DFT results

cubic trilithium bismuthide (space group Fm$\bar{3}$m, #225); HSE06+D3(BJ); calculated E$_{g}$ (direct): 1.598 eV
ordered Si$_{0.75}$Sn$_{0.25}$ (space group P$\bar{4}$m2, #115), (001) in-plane biaxial strain of +0.8%; r²SCAN; E(ε) − E(0): 1.317 meV per atom; direction-averaged in-plane stress σ$_{ip}$ (positive for tension): 1.111 GPa
AlB2-type niobium diboride, +2% [0001] uniaxial strain; PBEsol; cell parameter a: 3.079 Å; unit cell dimension c: 3.357 Å; crystallographic density D$_{x}$: 6.899 g/cc; average distance from each atom to its closest neighbor: 2.000 Å; shortest Nb–X distance (X in the first shell): 2.445 Å; distance from Nb to its farthest first-shell neighbor: 2.445 Å; vs measured: unstrained NbB2 (hexagonal, P6/mmm): a = 3.102, c = 3.285 Å, density 6.97 g/cm³
orthorhombic magnesium silicon nitride, +4.5% shear deformation between [010] and [001]; LDA; reciprocal of the direction-averaged inverse hole effective mass: 1.361 m_0; E(ε) − E(0): 8.261 meV per atom; τ: 5.627 GPa
LaY$_{4}$N$_{5}$ (space group R$\bar{3}$m, #166); PBE; atomic volume: 15.5 A^3/atom
IrCu (space group P$\bar{6}$m2, #187); LDA; DOS within ~0.2 eV of E$_{F}$: 1.180 states/eV per atom; mean Fermi velocity ⟨v$_{F}$⟩: 3.054 10⁵ m/s
ferroelectric sodium nitrite, +1.5% shear deformation between [001] and [100]; PBEsol; minimum optical phonon frequency ω$_{min}$ at the Γ point (imaginary modes negative): 129.1 cm⁻¹; one-third of the trace of the high-frequency dielectric tensor: 2.281; polarization-averaged long-wavelength refractive index: 1.510; vs measured: unstrained NaNO2 (Imm2): refractive index 1.347 (single crystal, at 546 nm, least principal value)
YSeH (space group P$\bar{6}$m2, #187), (0001) in-plane biaxial strain of +1%; PBE; static ε$_{r}$: 14.9
As$_{2}$Sr$_{2}$CaCu$_{2}$O$_{8}$ (space group I4/mmm, #139); r²SCAN; calculated E$_{gap}$: 0.00 eV
MgRuPBi (space group R3m, #160); PBE; DOS within ~0.2 eV of E$_{F}$: 0.604 states/eV per atom; mean Fermi velocity ⟨v$_{F}$⟩: 4.767 10⁵ m/s
AlRhCo$_{2}$ (space group R$\bar{3}$m, #166); PBEsol (remark: doubtful); spin polarisation near the Fermi level: -15.68 %
P$_{2}$O$_{2}$Te (space group I4/mmm, #139); MACE-MPA-0 (machine-learned potential); minimum optical phonon frequency ω$_{min}$ at the Γ point (imaginary modes negative): -385.5 cm⁻¹
ZnGeCl6, sheet, on the lattice of CdGeCl6; HSE06@PBE; calculated E$_{gap}$: 3.93 eV
AlGa$_{3}$N$_{2}$P$_{2}$ (space group P3m1, #156), (0001) in-plane biaxial strain of +2.4%; PET-OMat-S (machine-learned potential); atomic volume: 16.7 A^3/atom
BaPbHf$_{2}$O$_{6}$ (space group Pmm2, #25), +1.6% [001] uniaxial strain; PBEsol (remark: without LO-TO splitting); maximum zone-center phonon frequency (no LO-TO splitting): 747 cm⁻¹
Mg4TiSnO8 (space group F-43m), on the lattice of Mg4SnSiO8; PBEsol; calculated E$_{gap}$: 3.22 eV
Pb$_{3}$FeN$_{3}$ (space group P6$_{3}$/m, #176); PBEsol; DOS within ~0.4 eV of E$_{F}$: 0.612 states/eV per atom
HgTaO3 (space group Pm-3m); vdW-DF; ν$_{VRH}$: 0.343; polycrystalline longitudinal elastic wave velocity v$_{l}$: 5.165 km/s; transverse sound velocity v$_{t}$ of the polycrystalline aggregate: 2.527 km/s; elastic Debye temperature θ$_{D}$: 355.9 K
marcasite-type OsAs$_{2}$; PBEsol; atomic volume: 16.9 A^3/atom; vs measured: volume 16.66 Å³/atom (298 K, diffraction)
layered hexagonal scandium(III) nitride; r²SCAN; atomic volume: 13.5 A^3/atom; vs measured: ScN (Fm-3m): volume 10.94 Å³/atom (diffraction)
rutile vanadium(IV) oxide, ferromagnetic; r²SCAN (remark: doubtful: it includes the strain energy of another functional's geometry); heat of formation: -2.67 eV/atom; vs measured: VO2 (tetragonal, P42/mnm): formation enthalpy -713 kJ/mol
Ga$_{2}$AlP$_{3}$ (space group I$\bar{4}$m2, #119), (001) in-plane biaxial strain of +1.5%; r²SCAN+D4; calculated E$_{g}$ (direct): 1.847 eV
In2WO6 (space group P42/mnm), -2% biaxial strain in the (001) plane; HSE06+D3(BJ)-ATM; calculated E$_{gap}$: 2.92 eV
ordered Si$_{0.5}$Ge$_{0.5}$ (space group P3m1, #156), +1.5% biaxial (0001) strain at constant perpendicular cell length; PET-OMAD-S (machine-learned potential); minimum optical phonon frequency ω$_{min}$ at the Γ point (imaginary modes negative): 70.49 cm⁻¹
Hf3Si3N8 (space group P31c); PET-OMAD-S (machine-learned potential); bulk elastic modulus: 161 GPa
NiZnTe2 (space group R3m); PBE; DOS within ~0.2 eV of E$_{F}$: 0.772 states/eV per atom; mean Fermi velocity ⟨v$_{F}$⟩: 4.556 10⁵ m/s
ordered Sc$_{0.8}$Al$_{0.2}$N (space group Immm, #71); HSE03; calculated E$_{g}$ (direct): 1.655 eV
BaCaF2Cl2 (space group P4mm), -1.6% uniaxial strain along [001]; PBEsol; calculated E$_{gap}$: 4.91 eV
Pb$_{5}$C$_{4}$Ge (space group R3m, #160), 3 GPa; LDA; cell parameter a: 3.752 Å; unit cell dimension c: 48.06 Å; crystallographic density D$_{x}$: 9.832 g/cc; average distance from each atom to its closest neighbor: 2.291 Å; shortest C–X distance (X in the first shell): 2.228 Å; distance from C to its farthest first-shell neighbor: 2.290 Å
cubic spinel lithium manganese(III,IV) oxide; r²SCAN; DOS within ~0.4 eV of E$_{F}$: 0.306 states/eV per atom; spin polarisation near the Fermi level: -76.58 %; max. atomic spin moment m$_{s}$: 2.414 μ_B
TiAlO3 (space group R3c); SevenNet-l3i5 (machine-learned potential); arithmetic mean of the Voigt and Reuss shear moduli: 79.66 GPa; Hill Young's modulus E$_{H}$: 212.1 GPa; C$_{11}$: 344.6 GPa; C$_{12}$: 183.7 GPa; C$_{13}$: 136.8 GPa; C$_{33}$: 296.8 GPa
Au$_{2}$AsCl (space group R3m, #160); PBEsol; crystallographic density D$_{x}$: 9.087 g/cc; average distance from each atom to its closest neighbor: 2.411 Å; cell parameter a: 3.682 Å; unit cell dimension c: 23.54 Å; average distance from the As site to its 4 nearest neighbors: 2.456 Å